{"formula": "KFe2As2", "sg": "I4/mmm", "xc": "DFT (PBE)", "electronic density of states near the Fermi level (within about 0.2 eV) [states/eV per atom]": 0.815, "spin polarisation in the vicinity of the Fermi level [%]": -64.54, "maximum local spin moment [Bohr magnetons]": 0.908}
{"formula": "IrPt4", "sg": "I4/m", "case": "(001) surface, 7.9 Å film", "xc": "DFT-LDA", "electronic density of states near the Fermi level (within about 0.2 eV) [states/eV per atom]": 1.604}
{"formula": "Th2S3-type titanium(III) oxide", "sg": "Pnma", "xc": "DFT-LDA", "remark": "doubtful: the gap is so narrow that the bands may be crossed or inverted", "theoretical Eg^dir [eV]": 0.173}
{"formula": "HZO", "sg": "Pc", "case": "neutral oxygen vacancy (site 2 of 4), 24-atom cell, from the pure elements", "xc": "DFT (PBEsol)", "defect formation energy [eV]": 6.32}
{"formula": "zirconium silicon sulfide", "sg": "P4/nmm", "case": "(100) slab, 10.5 Å film", "xc": "DFT (PBEsol)", "remark": "doubtful: it includes the strain energy of another functional's geometry", "γ_surf [J m⁻²]": 1.79}
{"formula": "MoSi2-type ZnTi₂", "case": "(001) slab, 21.4 Å film", "xc": "DFT (PBEsol)", "E_vac − EF [eV]": 4.13}
{"formula": "HfSeTe", "case": "atomically thin sheet", "xc": "hybrid DFT (HSE06)", "EA [eV]": 4.61}
{"formula": "GaInO₃", "sg": "Cm", "xc": "DFT (PBEsol)", "cell volume per atom [Å³/atom]": 12.0, "measured": "GaInO3 (P63/mmc): volume = 11.42 Å³/atom (diffraction)"}
{"formula": "Sc₄YN₅", "sg": "C2/m", "case": "(100) slab, 14.1 Å film", "xc": "DFT (PBE)", "γ_surf [J m⁻²]": 2.78}
{"formula": "WMo3O12", "sg": "Cm", "case": "sheet, 1 layer", "xc": "rev-vdW-DF2", "average electron effective mass [mₑ]": 0.30}
{"formula": "TiSe", "case": "(100) film, about 10 Å thick", "xc": "MS2", "E_vac − EF [eV]": 4.75}
{"formula": "Nb2TaCN2", "sg": "I4mm", "case": "(110) surface, 6.6 Å film", "xc": "DFT (r2SCAN)", "E_vac − EF [eV]": 3.22}
{"formula": "Sn2Si4C3Ge3", "sg": "P3m1", "case": "neutral Sn vacancy (4-fold site), 36-atom cell", "xc": "DFT (PBEsol)", "electronic density of states near the Fermi level (within about 0.4 eV) [states/eV per atom]": 0.241}
{"formula": "NiIr₂Si₆", "sg": "I4/mmm", "case": "(100) slab, 5.9 Å film", "xc": "DFT (PBEsol)", "γ_surf [J m⁻²]": 1.57}
{"formula": "GeSi3", "sg": "P-3m1", "case": "Ga substituting for Ge, 1 in 8", "xc": "DFT (r2SCAN)", "a-axis lattice constant [Å]": 3.861, "c [Å]": 12.82, "average nearest-neighbor distance at the 4-coordinate dopant site [Å]": 2.388, "volumetric strain based on volume per atom [%]": -0.013}
{"formula": "alpha-quartz germanium dioxide", "xc": "DFT (PBE)", "cell volume per atom [Å³/atom]": 14.4, "measured": "volume = 13.53 Å³/atom (diffraction)"}
{"formula": "C15 Mo₂Zr", "case": "tantalum dopant on a molybdenum site, 1 in 16", "xc": "DFT (PBEsol)", "substitutional energy [eV]": 0.01}
{"formula": "HfVO4", "sg": "Pc", "xc": "DFT (PBE)", "shortest nearest-neighbor distance [Å]": 1.826}
{"formula": "3R-copper indium oxide", "case": "neutral oxygen vacancy, 28-atom cell", "xc": "DFT (PBEsol)", "largest displacement of a host atom [Å]": 0.405}
{"formula": "boron nitride", "sg": "P-6m2", "case": "atomically thin sheet, 2 layers", "xc": "rev-vdW-DF2", "average electron effective mass [mₑ]": 0.94}
{"formula": "GeSi₂C₂Sn", "sg": "P3m1", "case": "(11-20) slab, 7.0 Å film", "xc": "DFT (PBE)", "EA [eV]": 4.16}
{"formula": "PtCo₂Fe", "sg": "Pmmm", "case": "(110) slab, 8.4 Å film", "xc": "DFT (PBEsol)", "theoretical bandgap [eV]": 0.00}
{"formula": "21R-silicon carbide", "xc": "RPBE", "theoretical widest gap in the density of states around EF [eV]": 1.898, "theoretical E_LUMO − E_HOMO [eV]": 1.898, "measured": "band gap = 2.86 eV (21R, 4.2 K, indirect, exciton gap (exciton binding energy not added))"}
{"formula": "NbTaO₅", "sg": "C2/m", "xc": "DFT (PBEsol)", "cell volume per atom [Å³/atom]": 13.8}
{"formula": "Zr₃Si₃N₈", "sg": "R3", "xc": "DFT (r2SCAN)", "mean electronic dielectric constant ε∞": 6.482, "static refractive index n(0) averaged over directions": 2.546, "birefringence Δn (ne − no)": -0.053}
{"formula": "CoRh", "sg": "P-6m2", "case": "(11-20) slab, 7.8 Å film", "xc": "DFT (PBE)", "electronic density of states near the Fermi level (within about 0.2 eV) [states/eV per atom]": 1.399, "spin polarisation in the vicinity of the Fermi level [%]": -28.74, "maximum local spin moment [Bohr magnetons]": 2.087}
{"formula": "MoSiC₂", "sg": "P3m1", "xc": "DFT (PBE)", "electronic density of states near the Fermi level (within about 0.4 eV) [states/eV per atom]": 0.416}
{"formula": "HfSSe", "sg": "P2₁/m", "case": "atomically thin sheet, 3 layers", "xc": "rev-vdW-DF2", "reciprocal of the direction-averaged inverse hole effective mass [mₑ]": 0.215}
{"formula": "indium vanadate", "sg": "I4₁/a", "xc": "DFT (PBEsol)", "mean electronic dielectric constant ε∞": 5.956, "static refractive index n(0) averaged over directions": 2.441}
{"formula": "Sc₃In₄GaBAl₃N₁₂", "sg": "P3", "xc": "DFT (PBEsol)", "a-axis lattice constant [Å]": 5.727, "c [Å]": 10.57}
{"formula": "Al₂CuMg", "case": "film with its surfaces parallel to the (001) planes, about 11 Å thick", "xc": "DFT (PBEsol)", "E_vac − EF [eV]": 4.24}
{"formula": "AlGa₂InO₆", "sg": "R3", "case": "mercury dopant on an aluminum site, 1 in 4", "xc": "PBEsol+D3", "total magnetic moment per cell [Bohr magnetons]": 1, "maximum local spin moment [Bohr magnetons]": 0.135}